Computed values

r²SCAN+rVV10 gives Sn2SiO4 (space group P2/c) a volume of 14.5 Å³ per atom. DFT (r2SCAN) predicts that InWO3 (space group Pmc2_1) has a formation energy of -1.84 eV per atom. DFT (r2SCAN) gives Fe4AlGeO8 (space group P213) a largest atomic moment of 3.57 μB, a magnetisation of 0.58 T and a lead of parallel spins over the best other order of -113 meV per magnetic atom. DFT (r2SCAN) gives MgNb2N4 (space group P3) (remark: the magnetic order is undecided) a largest atomic moment of 0.06 μB, a magnetisation of 0.01 T and a size of the spin polarisation at Fermi level of 17 %. DFT (r2SCAN) predicts that NaSc3Ti5V6N15 (space group C2) has a bulk modulus of 241 GPa. a learned potential, on a structure that the potential relaxed and DFT didn't gives Lu2Co3NiTl2 (space group Pmm2) a volume by a learned potential, on a structure that it relaxed and DFT didn't of 17.31 Å³ per atom, a formation energy by a learned potential, on a structure that it relaxed and DFT didn't of -0.241 eV per atom and an energy above rivals by a learned potential, on a structure that it relaxed and DFT didn't of 48 meV per atom. r²SCAN+rVV10 gives AlSnN (space group P-3m1) a density of 4.66 g/cm³, an energy above competing phases of 510 meV/atom, a cohesive energy of 4.61 eV/atom and a states at Fermi level of 0.22 per eV per atom. DFT (r2SCAN) predicts that SrP2Se6 (space group P-1) has a density of 4.15 g/cm³, an energy above competing phases of 118 meV/atom and a cohesive energy of 3.18 eV/atom. DFT (r2SCAN) gives Co5Pd8S14 (space group C222) a shear modulus of 20 GPa and a Young's modulus of 55 GPa. r²SCAN+rVV10 predicts that Au2WSiTe5 (space group P-1) has a density of 8.30 g/cm³, an energy above competing phases of 102 meV/atom, a cohesive energy of 3.73 eV/atom and a states at Fermi level of 0.27 per eV per atom. r²SCAN+rVV10 gives YAu3P2 (space group P-3m1) a density of 10.52 g/cm³, an energy above competing phases of 194 meV/atom, a cohesive energy of 4.29 eV/atom and a states at Fermi level of 0.12 per eV per atom. DFT (r2SCAN) predicts that MnGe (space group P6_3/mmc) has a density of 6.51 g/cm³, an energy above competing phases of 30 meV/atom, a cohesive energy of 3.68 eV/atom and a states at Fermi level of 0.27 per eV per atom. PBEsol+DMFT at 600 K with U = 6.5 eV, paramagnetic gives Mg2TiO3 (space group Immm) (u: 6.5, double counting: following, bands: pbesol, kelvin: 600) a paramagnet's gap by DMFT of 1.0 eV, a paramagnet's largest lasting local moment along one axis by DMFT of 1.90 μB and a largest instantaneous local moment along one axis by DMFT of 2.03 μB. DFT (r2SCAN) predicts that CuS2 (100) (space group C2/m) has a surface energy of 0.19 J/m². DFT (r2SCAN) gives NiB (space group P63/mmc) a volume of 8.5 Å³ per atom. Experiment gives NiB (Cmcm) a volume of 8.02 Å³/atom (diffraction). r²SCAN+U predicts that ordered Zr0.5Ti0.5F3 (space group Fm-3m) has a density of 2.98 g/cm³ and an energy above competing phases of 34 meV/atom. r²SCAN+rVV10 gives ScMg3TiSb4 (space group Pm) a formation energy of -0.54 eV per atom. DFT (r2SCAN) predicts that Zr6Si (space group C2/m) has a density of 6.30 g/cm³, an energy above competing phases of 56 meV/atom, a cohesive energy of 5.84 eV/atom and a states at Fermi level of 0.72 per eV per atom. r²SCAN+U+rVV10 gives Sn2VO4 (space group P4_2/mbc) a density of 5.70 g/cm³. r²SCAN+U predicts that FeScTaO5 (space group P21) has a volume of 12.9 Å³ per atom. DFT (r2SCAN) predicts that Sc2S3 (001) (space group Fddd) has a surface energy of 0.59 J/m². DFT (r2SCAN) predicts that Ag2Co(SO4)F3 (space group P1) has a volume of 12.8 Å³ per atom. r²SCAN, with a whole hole predicts that Fe4CoNiPd2Al8 (space group I4/mmm) (element: Al, hole: whole) has a cross-section at the first peak of the Al K edge with a whole hole of 0.241 Mb. r²SCAN+rVV10 predicts that NiO (space group P6_3/mmc) has a bulk modulus of 220 GPa. Experimentally, NiO (Fm-3m) has a bulk modulus of 191 GPa.